DFT results

1. kesterite copper zinc silicon sulfide (I-4): DFT-HSE06 theoretical smallest direct gap 2.988 eV [measured: Cu2ZnSiS4 (wurtz-stannite, Pmn21): smallest direct gap 3.32 eV (300 K)]
2. PbMg4Se5 (Imm2): DFT-r2SCAN volume 28.5 Å³/atom
3. magnesium silicide (Mg2Si) (P-62m): DFT-r2SCAN density 2.182 g/cm³, mean distance to the nearest neighbour 2.733 Å, lattice constant a 7.042 Å, lattice constant c 4.077 Å, mean distance from the Si site to its 9 nearest neighbours 2.827 Å [measured: Mg2Si (antifluorite, Fm-3m): density 1.99 g/cm³]
4. intermetallic EuLaPt2Zn2 (P-3m1): MACE-MPA-0 (machine-learned potential) elastic constant C44 22.48 GPa, Poisson's ratio (Hill average) 0.376, longitudinal speed of sound in a polycrystal 2.998 km/s, transverse speed of sound in a polycrystal 1.339 km/s, elastic Debye temperature 158.9 K
5. Na4GaBr5 (sodium gallium bromide) (I4/m): DFT-HSE06 volume 28.0 Å³/atom
6. InAl4PAs4 (R3m), +1.5% uniaxial strain along [0001], other dimensions held: DFT-r2SCAN (remark: without LO-TO splitting) highest zone-center phonon 427 cm-1
7. GaBr2I (C2/m), at 4 GPa: MGGAC theoretical smallest direct gap 3.776 eV
8. intermetallic BaScIn2 (P4/mmm), fixed BaYIn2 cell: DFT-r2SCAN density of states within about 0.2 eV of the Fermi level 0.760 states/eV per atom, mean Fermi velocity 4.271 10⁵ m/s
9. intermetallic CaNi2Al (R-3m): PET-OMat-S (machine-learned potential) elastic constant C44 17.89 GPa, Poisson's ratio (Hill average) 0.290, longitudinal speed of sound in a polycrystal 4.950 km/s, transverse speed of sound in a polycrystal 2.691 km/s, elastic Debye temperature 339.8 K
10. Ga5In3N8 (gallium indium nitride) (P3m1): GW (G₀W₀@r²SCAN) theoretical smallest direct gap 1.292 eV
11. LuYH4S4Cl2 (Pm): PET-MAD-S 1.6 (machine-learned potential) volume 18.7 Å³/atom
12. NiIn2 (I4/mcm): DFT-r2SCAN (remark: without LO-TO splitting) highest zone-center phonon 201 cm-1
13. HfZrSn2S8 (I-4m2): DFT-r2SCAN (remark: doubtful) electron effective mass 0.18 m_e
14. Si2CGe (I-42d), (001)-plane biaxial strain: -2.25%: DFT-r2SCAN volume 14.5 Å³/atom
15. Be3Zn2S5 (beryllium zinc sulfide) (R3m): r²SCAN+D3(BJ)-ATM electron effective mass 0.40 m_e
16. PtCd2 (Fm-3m): DFT-r2SCAN density of states within about 0.2 eV of the Fermi level 0.290 states/eV per atom, mean Fermi velocity 11.20 10⁵ m/s
17. GeNb3C3Sn (R3m): DFT-r2SCAN (remark: without LO-TO splitting) highest zone-center phonon 623 cm-1
18. W2IrCu (I4/mmm): MS-B86bl theoretical band gap 0.00 eV
19. Hf3ZrRh2 (P4/mmm): vdW-DF2 volume 20.3 Å³/atom
20. C15 Co2Zr (Fd-3m): DFT-r2SCAN volume 13.3 Å³/atom [measured: volume 13.89 Å³/atom (diffraction)]
21. InAuO2 (indium gold oxide) (P6_3/mmc): DFT (LDA) density of states within about 0.2 eV of the Fermi level 0.134 states/eV per atom
22. RbNaMgO2 (rubidium sodium magnesium oxide) (C2/c), (001)-plane biaxial strain: +1.5%: AM05 theoretical band gap 2.52 eV
23. Ru2LaSiAs (I4mm), (001)-plane biaxial strain: +0.5%: PET-MAD-S 1.6 (machine-learned potential) volume 18.3 Å³/atom
24. intermetallic CrCo2 (P6_3/mmc): DFT-HSE06 (remark: without LO-TO splitting) highest zone-center phonon 336 cm-1
25. Be2SSe (P-4m2), (100)-plane biaxial strain: +1%: PET-OMAD-S+D3(BJ) (machine-learned potential) energy relative to the unstrained cell 1.821 meV/atom, mean in-plane stress, positive in tension 1.929 GPa
26. intermetallic Ta3Ga (Pm-3n): MS-B86bl formation energy -0.12 eV/atom
27. AgBrCl (P21/m), -1% uniaxial strain along [010]: GFN1-xTB (tight binding) (remark: doubtful: it relaxed to a cell whose proportions differ from the given one's by over 8%) volume 25.5 Å³/atom
28. RbAgZnO2 (rubidium silver zinc oxide) (I4mm): DFT-HSE06 theoretical band gap 1.01 eV
29. L12 PtFe3 (Pm-3m), ε_biax = +3% in the (111) plane, all other strains zero: MACE-MPA-0 (machine-learned potential) energy relative to the unstrained cell 27.38 meV/atom, mean in-plane stress, positive in tension 10.61 GPa
30. intermetallic CaPtZn2 (P4/mmm): MACE-MPA-0 (machine-learned potential) elastic constant C44 22.49 GPa, Poisson's ratio (Hill average) 0.347, longitudinal speed of sound in a polycrystal 3.529 km/s, transverse speed of sound in a polycrystal 1.707 km/s, elastic Debye temperature 216.6 K
31. Sr2TeH2 (I4/mmm): DFT-r2SCAN hole mass (harmonic mean over directions) 0.645 m_e
32. intermetallic Y3Rh2Ag (P4/mmm): MACE-MPA-0 (machine-learned potential) volume 21.8 Å³/atom